{"formula": "LiCd2InTe3Se", "sg": "Cm, #8", "xc": "PET-MAD-S 1.6+D3(BJ) (machine-learned potential)", "V/N [Å³ per atom]": 31.6}
{"formula": "delafossite ScCuO2", "sg": "R-3m, #166", "xc": "r²SCAN0", "V/N [Å³ per atom]": 12.6, "measured": "volume 12.75 Å³/atom (diffraction)"}